{"formula": "TiNb3Co7Cu", "sg": "R3m", "case": "-1.5% uniaxial strain along [11-20]", "xc": "r2SCAN", "volume [Å³ per atom]": 12}
{"formula": "orthorhombic palladium monogermanide", "sg": "Cmcm, no. 63", "experiment": "PdGe (orthorhombic MnP-type, Pnma): Debye temperature = 299 K (ceramic, calorimetric, low-temperature specific heat fit below 6 K)", "xc": "r2SCAN", "Debye temperature from elastic constants [K]": 225.1}